Task: estimate the r2SCAN+rVV10 result for h-BN [P63/mmc] (+2.4% biaxial strain in the (0001) plane) (remark: without LO-TO splitting).
Answer: highest phonon wavenumber at q = 0 (without LO–TO splitting) 1233 1/cm
In experiments on unstrained BN (hexagonal, AA' stacking, P63/mmc), the highest zone-centre phonon is 1367 cm⁻¹ (infrared spectroscopy).

Q: What does r2SCAN meta-GGA give for rock-salt strontium sulfide [Fm3̄m] (+0.8% axial strain in the [111] direction)?
A: The V/N is 28 A^3/atom.
In experiments on unstrained SrS (Fm-3m), the volume is 27.14 Å³/atom (diffraction).